First-principles data

## Nb<sub>5</sub>CrMn<sub>4</sub> [P4/mmm, #123], (110)-oriented surface, thickness t = 8.6 Å
r2SCAN results
computed band gap E<sub>g</sub>: 0.0 eV

## Ca<sub>4</sub>InSb [P4/mmm, #123], (101)-oriented surface, thickness t = 12.9 Å
PBEsol results
computed band gap E<sub>g</sub>: 0.0 eV

## InSe3 [P1], sheet, 1 layer
HSE06+D3 results
computed band gap E<sub>g</sub>: 1.9 eV

## CuInSn [P4<sub>2</sub>/mmc, #131]
HSE12 results
computed band gap E<sub>g</sub>: 0.0 eV

## Si4C3Sn [R3m]
PBEsol results
computed band gap E<sub>g</sub>: 0.0 eV

## IrCu<sub>3</sub> [P6<sub>3</sub>/mmc, #194], (10-10)-oriented surface, thickness t = 4.5 Å
HSE06 results
computed band gap E<sub>g</sub>: 0.0 eV

## BeZnSiGeAs4 [I-4]
GAM results
computed band gap E<sub>g</sub>: 0.9 eV

## LaRhNiP<sub>2</sub> [P4/nmm, #129], (100)-oriented surface, thickness t = 6.1 Å
HISS results
computed band gap E<sub>g</sub>: 0.0 eV

## BaMn2Bi2 [I4/mmm], (100) surface, 6.8 Å film
HSE12 results
remark: not the ground state
computed band gap E<sub>g</sub>: 0.0 eV

## Fe<sub>5</sub>Pt<sub>4</sub>Pd [P4/mmm, #123], (110)-oriented surface, thickness t = 7.6 Å
HSE03 results
computed band gap E<sub>g</sub>: 0.0 eV

## CaAl2Se4, (100) film, about 7 Å thick (on the ordered crystal's own axes), with S for the outermost Se
r2SCAN results
computed band gap E<sub>g</sub>: 3.8 eV

## W2Mo3S10 [Cm]
r²SCAN+rVV10 results
computed band gap E<sub>g</sub>: 1.1 eV
lab value: Mo0.6W0.4S2 (alloy, P63/mmc): optical gap 1.83 eV (film, 5.2 nm, A exciton peak in optical transmission)